First-principles data

monoclinic ZrO₂, Gd_Zr, 1-in-8 replacement
functional: HSE
calculated widest gap near the Fermi level: 4.529 eV
calculated gap between filled and empty levels: 0.000 eV
net spin moment of the cell: 6 μB
largest spin moment on one atom: 6.896 μB
measured: undoped ZrO2 (P21/c): band gap 5.5 eV

monoclinic Sn₃GeSSe₇ in Cm, Te_Se (site 6 of 7), 1-in-21 replacement
functional: HSE06+D3(BJ)
calculated widest gap near the Fermi level: 0.787 eV
calculated gap between filled and empty levels: 0.787 eV

triclinic Li₄TeO₅ in P1̄, Mg_Li (site 2 of 5), 1-in-16 replacement
functional: HSE
calculated widest gap near the Fermi level: 4.133 eV
calculated gap between filled and empty levels: 0.000 eV

orthorhombic ZnBiInS₄ in Imma, neutral V_In, 28-atom host supercell
functional: HSE
calculated widest gap near the Fermi level: 1.437 eV
calculated gap between filled and empty levels: 0.000 eV

rhombohedral TlSbO₃ in R3̄, neutral Sbᵢ, 30-atom host supercell
functional: BLYP
calculated widest gap near the Fermi level: 1.572 eV
calculated gap between filled and empty levels: 0.000 eV

monoclinic MgCd₂S₃ in Cm, Zn_Cd (site 4 of 4), 1-in-12 replacement
functional: HSE
calculated widest gap near the Fermi level: 2.803 eV
calculated gap between filled and empty levels: 2.803 eV

InGaAl3P5 in P1, neutral Ga vacancy, 40-atom cell
functional: PBEsol+D3(BJ)
calculated widest gap near the Fermi level: 1.094 eV
calculated gap between filled and empty levels: 0.000 eV

Cu2BiInSe4 in I-42m
functional: HISS
calculated widest gap near the Fermi level: 1.831 eV
calculated gap between filled and empty levels: 1.831 eV

Mg2Zn4S3Se3 in Pm, neutral Zn interstitial, 24-atom cell
functional: HISS
calculated widest gap near the Fermi level: 1.288 eV
calculated gap between filled and empty levels: 1.194 eV

InPbClI₂, Te_I in a sheet, dopant: Te, 25%
functional: sX-LDA
remark: doubtful
calculated widest gap near the Fermi level: 0.637 eV
net spin moment of the cell: 0.333 μB
largest spin moment on one atom: 0.104 μB

monoclinic Sc₄Al₃N₇ in Cm
functional: HSE
calculated widest gap near the Fermi level: 1.642 eV
calculated gap between filled and empty levels: 1.642 eV

high-pressure UO₃, Se_O (site 1 of 3), 1-in-24 replacement
functional: HISS
calculated widest gap near the Fermi level: 2.720 eV
calculated gap between filled and empty levels: 2.720 eV
measured: undoped UO3 (phase not stated): band gap 2.3 eV

sillimanite (Al2SiO5) in Pnma, Mn substituting for Al (6-fold site), 1 in 8
functional: GGA-PBEsol
remark: doubtful
calculated widest gap near the Fermi level: 1.215 eV
measured: undoped Al2SiO5 (Pnma): band gap 9.1 eV (single crystal, XPS valence edge plus core-level electron energy loss onset)

cubic Li₂ZnSi in F4̄3m, Pb_Li (next to 4 Li and 4 Si), 1-in-16 replacement
functional: HSE
calculated widest gap near the Fermi level: 0.281 eV
calculated gap between filled and empty levels: 0.000 eV

orthorhombic Li₂CdSiO₄ in Pmn2₁
functional: GGA-PBEsol
calculated widest gap near the Fermi level: 2.860 eV
calculated gap between filled and empty levels: 2.860 eV

tetragonal Ti₃Ni₄As₄ in I4̄2m, neutral V_Ti (site 2 of 2), 33-atom host supercell
functional: r2SCAN+rVV10
calculated widest gap near the Fermi level: 0.313 eV
calculated gap between filled and empty levels: 0.000 eV